ZrSi2O6 in C2; GGA-PBE; harmonic mean of the directional hole effective masses: 3.976 m_0
InGaMgO₄ in No. 160, +1.2% [11̄00]/[0001] shear strain; DFT-LDA; strain energy: 0.360 meV atom⁻¹; tangential stress: 0.850 GPa
GeSi₁₁ in No. 146; GFN1-xTB (tight binding); calculated bandgap: 0.43 eV
InSbSe₄ in No. 65; MACE-MPA-0 (machine-learned potential); E_form: -0.07 eV per atom
Li₄RuIrO₆ in No. 5; SevenNet-l3i5 (machine-learned potential); E_form: -1.44 eV per atom
KY₂CuS₄ in No. 63, +1% (001) biaxial strain; GGA-PBEsol; cell length a: 3.939 angstrom; b: 13.46 angstrom; lattice parameter c: 13.43 angstrom; crystallographic density Dx: 3.813 g cm⁻³; mean distance to the closest neighbouring atom: 2.559 angstrom; shortest K–X distance (X in the first shell): 3.089 angstrom [measured: KY2CuS4 (Cmcm): a = 3.947, b = 13.345, c = 13.668 Å (diffraction, on the paper's own axes)]
6R-PbI₂; rev-vdW-DF2; cell length a: 4.566 angstrom; lattice parameter c: 21.29 angstrom; crystallographic density Dx: 5.976 g cm⁻³; mean distance to the closest neighbouring atom: 3.250 angstrom [measured: a = 4.557, c = 20.937 Å (diffraction); PbI2 (hexagonal (brucite type), P-3m1): density 6.16 g/cm³]
BaSrTi₂O₆ in No. 225, -1.5% (001) biaxial strain; PET-OMAD-S (machine-learned potential); mean atomic volume: 11.9 Å³ per atom
Zn₂SeS in No. 156; GGA-PBEsol; low-frequency dielectric constant: 9.5
GeSn₄C in No. 156; PET-OMAD-S (machine-learned potential); mean atomic volume: 25.7 Å³ per atom
Y₄AsO₄Cl in No. 10, -0.5% uniaxial deformation along [010]; r2SCAN meta-GGA (remark: doubtful); harmonic mean of the directional hole effective masses: 0.701 m_0
H₂MnO₂ in No. 12, -1% uniaxial deformation along [100]; LAK; total magnetic moment per atom: 0.00 Bohr magnetons per atom
Bi₂Al₄O₉ in No. 55; GGA-PBE; mean atomic volume: 12.4 Å³ per atom [measured: volume 11.90 Å³/atom (diffraction)]
CdMnTi₂O₆ in No. 146, +1.5% (0001) biaxial strain; GGA-PBE; mean atomic volume: 11.7 Å³ per atom
Cs₂AgBiBr₆ double perovskite, -2.25% strain along [111], no Poisson relaxation; GGA-PBEsol; harmonic mean of the directional hole effective masses: 0.332 m_0; strain energy: 2.213 meV atom⁻¹; σ_uniaxial (tensile > 0): -0.869 GPa
MgZnF4 in I41/amd; GGA-PBE; mean atomic volume: 10.6 Å³ per atom
Cs₂TlBiF₆ in No. 225; AM05; mean atomic volume: 23.9 Å³ per atom [measured: volume 23.01 Å³/atom (diffraction)]
hexagonal-diamond Ge in P63/mmc, -3% biaxial strain in the (0001) plane; Tersoff (force field); lowest ω_opt(Γ) (< 0 if imaginary): 117.6 cm⁻¹
HfTi₃O₈ in No. 8; GGA-PBEsol; harmonic mean of the directional hole effective masses: 3.106 m_0
TiMoSi in No. 156; GGA-PBE (remark: doubtful: it includes the strain energy of another functional's geometry); E_form: -0.05 eV per atom
anti-ThCr2Si2-type Gd₂BiO₂; GGA-PBEsol; cell length a: 3.873 angstrom; lattice parameter c: 13.48 angstrom; crystallographic density Dx: 9.122 g cm⁻³; mean distance to the closest neighbouring atom: 2.503 angstrom [measured: a = 3.918 Å (powder)]
AlInSb₂ in No. 46; SevenNet-0 (machine-learned potential); relative energy E_rel (reference: P4̄m2 ordering): 1.738 meV atom⁻¹
Hf₂N₂Se in No. 164; r2SCAN meta-GGA; electron effective mass m*: 0.42 m_0
ZnGeCl₆, freestanding sheet; GGA-PBEsol (remark: doubtful); electron effective mass m*: 2.55 m_0
SnGeSi₂O₈ in No. 6, (001) biaxial strain, ε∥ = +2%, ε⊥ = 0; MACE-MPA-0 (machine-learned potential); strain energy: 12.52 meV atom⁻¹; average of the two in-plane principal stresses (tension taken as positive): 10.10 GPa
GaSb in No. 123, at 6 GPa; GGA-PBEsol; lowest ω_opt(Γ) (< 0 if imaginary): 67.03 cm⁻¹
MgCdGa4O8 in F-43m, +2% biaxial strain in the (001) plane, other dimensions held; GGA-PBE; low-frequency dielectric constant: 12.8
beta-HgS, fixed CdS cell; PET-OMat-S (machine-learned potential); B0: 58 GPa [measured: HgS (P3221): bulk modulus 19.4 GPa (powder, high-pressure X-ray diffraction to 20 GPa)]
γ-TiCu in No. 129; EAM (force field) (remark: without LO-TO splitting); maximum zone-center phonon frequency (no LO-TO splitting): 267 cm⁻¹
ZrTiSi₂ in No. 25, at 15 GPa; GGA-PBE; cell length a: 3.683 angstrom; b: 3.814 angstrom; lattice parameter c: 4.205 angstrom; crystallographic density Dx: 5.489 g cm⁻³; mean distance to the closest neighbouring atom: 2.651 angstrom; shortest Ti–X distance (X in the first shell): 2.651 angstrom
HfZr₂GeO₈ in No. 25; GGA-PBE; calculated bandgap: 1.01 eV
Ta₄C₃N in No. 42, +3.38% [100]/[010] shear strain; r²SCAN+rVV10; density of states at the Fermi level: 0.579 states/eV per atom